Calculated properties

Sb2Se3 (Pnma), sheet, 4 layers / r2SCAN+D3(BJ)-ATM / IP 5.15 eV; vs experiment: Sb2Se3 (orthorhombic, Pbnm setting, Pnma): ionisation energy = 5.13 eV ((100) face, XPS valence band edge and secondary electron cut-off)
Cd12Se9Te2S (Cm) / LDA (remark: doubtful: it includes the strain energy of another functional's geometry) / excess enthalpy over a mechanical mixture of Cm Cd4Se3Te and Cm Cd4Se3S -2.654 meV/atom
SnO (stannous oxide) (No. 31), freestanding sheet, 2 layers / PBE0@PBE / IP 6.14 eV; vs experiment: SnO (P4/nmm): ionisation energy = 4.65 eV (film, p-type, measured in air, photoelectron spectroscopy in air)
Sn2K2CTe (No. 156) / PBEsol / DOS within ~0.2 eV of EF 0.770 states/eV per atom / modulus of rigidity (Hill average) 18.91 GPa / polycrystalline Young's modulus (Hill) 47.36 GPa / elastic constant C11 70.29 GPa / elastic constant C12 18.89 GPa / elastic constant C13 13.47 GPa
ordered Si0.125Ge0.875 (No. 146) / r2SCAN / DOS within ~0.4 eV of EF 0.082 states/eV per atom / mixing energy relative to Ge and Si in the R-3 structure 8.025 meV/atom
ordered Hf0.5Zr0.5O2 (No. 11), (010)-oriented surface, 7.2 Å film / PBEsol (remark: doubtful: it includes the strain energy of another functional's geometry) / surface energy σ 1.11 J m⁻²
HgCdSTe (No. 160) / PBE (remark: doubtful: it includes the strain energy of another functional's geometry) / ΔHf -0.26 eV atom⁻¹
ordered Al0.25In0.75N (No. 156) / PBE / theoretical Eg 0.17 eV
2H-MoSe2 (P63/mmc), neutral Se vacancy, 24-atom cell / HSE06@PBE / theoretical widest band gap in the vicinity of the Fermi level 0.757 eV / theoretical E_LUMO − E_HOMO 0.757 eV; vs experiment: undoped MoSe2 (2H, P63/mmc): band gap = 1.1 eV (indirect, bulk)
ordered Sb2S1.5Te1.5 (No. 8) / r2SCAN+D3(BJ)-ATM / directionally averaged hole effective mass (harmonic mean) 0.224 m_0
MnCo (Pm-3m), (110) surface, 9.9 Å film / optB86b-vdW / DOS within ~0.2 eV of EF 1.183 states/eV per atom / spin polarization ratio near the Fermi energy 38.50 % / largest local spin magnetic moment μ_spin 3.165 Bohr magnetons
In4Te2SeS (P3m1), under -3% of biaxial strain in the (0001) plane / PBE+D3(BJ) / a-axis length 4.024 angstrom / lattice parameter c 17.30 angstrom
Sn2CdTe3 (No. 164), (10-10)-oriented surface, 3.9 Å film / PBE / EA 4.19 eV
WSiC2 (No. 160), (11-20)-oriented surface, 9.3 Å film / PBEsol / nearest-neighbor distance averaged over all atoms 1.894 angstrom / slab thickness between the outermost nuclei 8.013 angstrom / minimum distance between any two atoms 1.799 angstrom
Zn2Cd2MgTe5 (No. 160) / r2SCAN / conduction-band effective mass 0.12 m_0
rhombohedral aluminium carbide (No. 166), neutral vacant Al site (site 1 of 2), 28-atom cell / PBEsol / mean outward relaxation of the nearest neighbours around the defect 0.119 angstrom / largest displacement magnitude among host-lattice atoms 0.133 angstrom
zincblende zinc(II) sulfide / HSE06@PBE / theoretical widest band gap in the vicinity of the Fermi level 3.397 eV / theoretical E_LUMO − E_HOMO 3.397 eV; vs experiment: band gap = 3.68 eV (cubic, 298 K)
InYTeSe (No. 160), (11-20)-oriented surface, 8.4 Å film / PBEsol / nearest-neighbor distance averaged over all atoms 2.862 angstrom / slab thickness between the outermost nuclei 6.718 angstrom / minimum distance between any two atoms 2.697 angstrom
ordered Ga1.5Al0.5O3 (No. 146), Pb substitutional on Al, 1 in 4 / MACE-MPA-0+D3(BJ) (machine-learned potential) / ΔE_sub 7.05 eV
ZnMnSe2 (No. 164), (10-10)-oriented surface, 13.0 Å film / LDA / work function Φ 5.08 eV
β-cobalt metal, (001)-oriented surface, 15.6 Å film / PBEsol / nearest-neighbor distance averaged over all atoms 2.430 angstrom / slab thickness between the outermost nuclei 13.78 angstrom / minimum distance between any two atoms 2.405 angstrom
AgYTe2 (No. 113), (100)-oriented surface, 17.3 Å film / HSE06 / theoretical direct band gap 1.331 eV
AlGa2As3 (No. 1), neutral vacant Ga site (site 4 of 4), 24-atom cell / r2SCAN (remark: doubtful) / total magnetic moment per cell 0.477 Bohr magnetons / largest local spin magnetic moment μ_spin 0.086 Bohr magnetons
TaCl2I2 (No. 71), neutral vacant I site (site 2 of 2), 30-atom cell / r2SCAN+D3(BJ) / mean outward relaxation of the nearest neighbours around the defect 0.095 angstrom / largest displacement magnitude among host-lattice atoms 0.168 angstrom
Bi2Se2IBr (No. 31) / r2SCAN / density 6.492 g/cc / nearest-neighbor distance averaged over all atoms 2.860 angstrom / a-axis length 4.201 angstrom / b-axis lattice constant 8.772 angstrom / lattice parameter c 10.86 angstrom / mean separation ⟨d⟩ between iodine and its 2 closest neighbors 3.227 angstrom
GeBiSbTe4 (No. 160), freestanding sheet, 1 layer / MS2 / theoretical Eg 0.89 eV; vs experiment: bulk GeBiSbTe4 (trigonal, R-3m): band gap = 0.2 eV
VMoWS6 (No. 8), freestanding sheet, 1 layer / rev-vdW-DF2 / ΔHf -0.93 eV atom⁻¹
RuCoNiCu (I-4m2), (100) surface, 7.1 Å film / PBEsol / DOS within ~0.2 eV of EF 1.616 states/eV per atom
ordered Mg0.5Zn0.5O (No. 26), (010)-oriented surface, 17.0 Å film / LDA (remark: doubtful: it includes the strain energy of another functional's geometry) / surface energy σ 1.17 J m⁻²
Ga6P5As (No. 156) / r2SCANh / theoretical widest band gap in the vicinity of the Fermi level 2.135 eV / theoretical E_LUMO − E_HOMO 2.135 eV
chalcopyrite CuInS2 (I-42d) / PBEsol / average volume per atom 20.8 A^3/atom; vs experiment: volume = 21.04 Å³/atom (diffraction)
C (carbon) (No. 227), (111)-oriented surface, 10.3 Å film, hydrogen-capped / r2SCAN / IP 3.65 eV